DFT results

Crystal, Space group, Case, Method, Result, expt.
Ag2MgSe4Si, "Pc, monoclinic", -, HSE06, computed direct band gap 2.37 eV; ρ_calc 4.77 g/cm³; energy above the convex hull of competing phases -4 meV per atom, -
Ca5Si3 (calcium silicide), "I4/mcm, tetragonal", -, PBEsol, heat of formation -0.52 eV atom⁻¹, "formation enthalpy -442.4 kJ/mol (powder, 298 K, Knudsen effusion mass spectrometry and microbalance)"
Sb2SiV4, "I4/mcm, tetragonal", -, r2SCAN, heat of formation -0.40 eV atom⁻¹, -
tetragonal LaO4V, "I41/amd, tetragonal", -, DD-RSH-CAM with spin-orbit coupling, computed VBM–CBM gap 6.25 eV, "LaO4V (monoclinic monazite, P21/c): band gap 3.4 eV (powder, 300 K, diffuse reflectance)"
BiN9, "P-1, triclinic", (010) slab, r2SCAN+rVV10, γ_surf 0.22 J m-2, -
stannite Cu2GeS4Zn, -, "neutral vacancy on the copper sublattice (V_Cu), Cu-rich limit", r2SCAN, defect formation enthalpy ΔHf 0.54 eV, -
β-O7Si2Y2, "C2/m, monoclinic", -, "HSE06 with spin-orbit coupling where it matters, over all directions", average electron effective mass 0.55 m₀, -
Pu-Zn-Bi compound Pu2ZnBi4, "P-4m2, tetragonal", -, r2SCAN, shear modulus G 29 GPa; Young's modulus E 74 GPa, -
inverse trirutile O6V2W, -, "(103) slab, slab: large", RPBE, DFT-RPBE adsorption energy E_ads of H -0.01 eV; DFT-RPBE adsorption energy E_ads of N 0.79 eV; RPBE adsorption energy difference E_ads(H) − E_ads(N) -0.805 eV, -
Cu3PSSe3, "Cm, monoclinic", -, r2SCAN+rVV10, K0 80 GPa, -
Hg2Cd2ZnTe5, I-4m2, interstitial S, r2SCAN+rVV10, S–host binding energy for a single guest atom -0.77 eV; effective volume of one added sulfur atom 15.7 Å³; net spin moment change of the simulation cell after inserting one sulfur atom 0.00 μ_B, -
pseudowollastonite-type SrGeO3, C2/c, interstitial P, "r2SCAN, against HSE06's band edges", EC − ED 1.75 eV; acceptor energy level EA measured from the top of the valence band 3.97 eV; distance of the deepest charge transition level from the closer band edge 2.20 eV, -